Computed values

Q: What does optPBE-vdW give for Hf1 N1 Ti1 Zr2 (No. 47)?
A: The computed band gap is 0.00 eV.

Task: estimate the HSE06 result for Lu2 S2 Se1 (No. 71).
Answer: computed smallest direct gap 3.256 eV

Task: estimate the r²SCAN+SOC result for rhombohedral LaFeO3.
Answer: density of states within about 0.2 eV of the Fermi level 0.197 states/eV per atom, largest spin moment on one atom 4.111 μB and largest orbital moment on one atom, in size 0.017 μB
Experimentally, LaFeO3 (Pnma) has an ordered moment of 4.4 μB (for Fe, 110 K, neutron powder diffraction).

Q: What does r²SCAN+D4 give for Be1 Se3 Te2 Zn4 (No. 44)?
A: The mean electronic relative permittivity is 6.859 and the long-wavelength refractive index (mean over directions) is 2.619.

Task: estimate the r²SCAN+rVV10 result for F8 Mo2 O1 (No. 12).
Answer: volume 14.8 Å³ per atom

Q: What does MACE-MPA-0 (machine-learned potential) give for MgCd2Hg2Se5 (I-4m2) (-3.6% uniaxial strain along [110])?
A: The lowest optical phonon at the zone centre (negative if imaginary) is 14.69 cm⁻¹.

Q: What does TM give for Al1 S1 Se1 Sn1 (No. 46)?
A: The density of states within about 0.4 eV of the Fermi level is 0.298 states/eV per atom and the energy of mixing from AlSnS2 and AlSnSe2 in the I4/mcm structure is -2.003 meV/atom.

Q: What does HSE06+D3(BJ) give for Pt1 S2 Se2 Ti1 (No. 164) (pressure: 3 GPa)?
A: The volume is 17.9 Å³ per atom.

Task: estimate the LDA result for Cr1 Mo3 (No. 71) ((001)-plane biaxial strain: +2%, cell clamped out of plane).
Answer: density of states within about 0.2 eV of the Fermi level 0.712 states/eV per atom and mean Fermi velocity 5.690 10⁵ m/s

Task: estimate the r²SCAN+D3(BJ) result for Cl2 H1 Y1 (No. 194).
Answer: hole mass (harmonic mean over directions) 2.035 m_e, shear modulus (Hill average) 19.47 GPa, Young's modulus (Hill average) 48.18 GPa, elastic constant C11 116.8 GPa and elastic constant C12 28.17 GPa

Task: estimate the r2SCAN result for Ge3 Mo1 Si1 W1 (No. 8) (uniaxially strained by -0.5% along [100]).
Answer: lattice constant a 8.693 Å, lattice constant b 3.294 Å, lattice constant c 6.593 Å, density 9.980 g/cm³, mean distance to the nearest neighbour 2.627 Å and shortest distance from Ge to its first shell of neighbours 2.601 Å

Task: estimate the PBEsol result for RuB (I41md).
Answer: resistivity from phonons at 300 K (in the basal plane) 23.80 μΩ cm, resistivity from phonons at 300 K (along c) 28.46 μΩ cm, electron-phonon coupling constant λ 0.520 and electrons' mean free path at 300 K 4.474 nm

Q: What does PBEsol give for Si5 Sn3 (No. 160)?
A: The energy of formation is 0.15 eV per atom.

Q: What does LDA give for WCo2 (Fd-3m) (on the lattice of TaCo2)?
A: The net moment is 0.08 μB per atom.

Q: What does r²SCAN+SOC give for Pb1 Si1 Sn1 (No. 44) (in the unit cell of SnGeSi)?
A: The density of states within about 0.2 eV of the Fermi level is 0.135 states/eV per atom.

Q: What does PBEsol give for Br1 Cl1 Fr2 K2 O1 (No. 107)?
A: The shear modulus (Hill average) is 5.22 GPa, the Young's modulus (Hill average) is 13.86 GPa, the highest zone-centre vibration of the computed cell is 244.2 cm⁻¹, the energy of mixing from Fr2K2OBr2 and Fr2K2OCl2 in the I4/mmm structure is 1.315 meV/atom and the Poisson's ratio (Hill average) is 0.326.

Q: What does rVV10 give for Ge2S3Se (P-3m1)?
A: The bulk modulus is 40 GPa.

Q: What does PBEsol give for Bi2 K1 Mg4 Sb1 (No. 123)?
A: The hole mass (harmonic mean over directions) is 0.335 m_e, the shear modulus (Hill average) is 8.80 GPa, the Young's modulus (Hill average) is 23.50 GPa, the elastic constant C11 is 59.37 GPa and the elastic constant C12 is 9.35 GPa.

Task: estimate the PET-MAD-S 1.6 (machine-learned potential) result for Mg3CdS4 (R-3m).
Answer: energy of formation -1.46 eV per atom

Task: estimate the r2SCAN result for Sn3C6Si (R3m).
Answer: energy of formation 0.97 eV per atom

Task: estimate the HSE06 result for O1 S2 Sr3 (No. 164).
Answer: energy of formation -2.37 eV per atom

Task: estimate the PBEsol result for HfMoSi2C4 (P3m1).
Answer: density of states within about 0.2 eV of the Fermi level 0.296 states/eV per atom, elastic constant C11 305.9 GPa, elastic constant C12 115.8 GPa, elastic constant C13 134.7 GPa, elastic constant C33 393.8 GPa and elastic constant C44 -14.76 GPa

Q: What does HSE06 give for C1 N1 V1 W1 (No. 6)?
A: The computed band gap is 0.00 eV.

Q: What does r2SCAN give for Cd2 O8 Zr3 (No. 12)?
A: The volume is 14.2 Å³ per atom.

Task: estimate the PBEsol+DMFT result for Ba1 Cu1 La1 O4 (No. 107) (biaxial ε_∥ = +2%, (001) plane).
Answer: largest lasting moment of a d shell in the paramagnet 0.157 μB, largest instantaneous moment of a d shell 0.938 μB and mass enhancement of the quasiparticles 1.368

Task: estimate the SevenNet-0 (machine-learned potential) result for Mg2 O8 P2 Sr1 (No. 148).
Answer: bulk modulus 66 GPa

Task: estimate the revTPSS result for Nb2 Ru1 (No. 139).
Answer: volume 16.3 Å³ per atom

Task: estimate the HSE06 result for Br2 Co1 F2 Ni1 (No. 6) (remark: doubtful: it includes the strain energy of another functional's geometry).
Answer: energy of mixing from CoFBr and NiFBr in the P21/m structure 0.994 meV/atom

Q: What does MACE-MPA-0 (machine-learned potential) give for As1 Nb2 P1 (No. 160)?
A: The bulk modulus is 164 GPa.

Q: What does HSE06 give for Ag2 Au1 F6 Na3 (No. 12)?
A: The computed band gap is 3.40 eV.

Task: estimate the PET-OMat-S (machine-learned potential) result for Cd1 I4 Na2 (No. 121).
Answer: elastic constant C44 2.04 GPa, Poisson's ratio (Hill average) 0.365, longitudinal speed of sound in a polycrystal 1.386 km/s, transverse speed of sound in a polycrystal 0.638 km/s and elastic Debye temperature 58.27 K

Task: estimate the PBEsol result for MoB4 (P63/mmc) (remark: without LO-TO splitting).
Answer: top optical phonon 931 cm⁻¹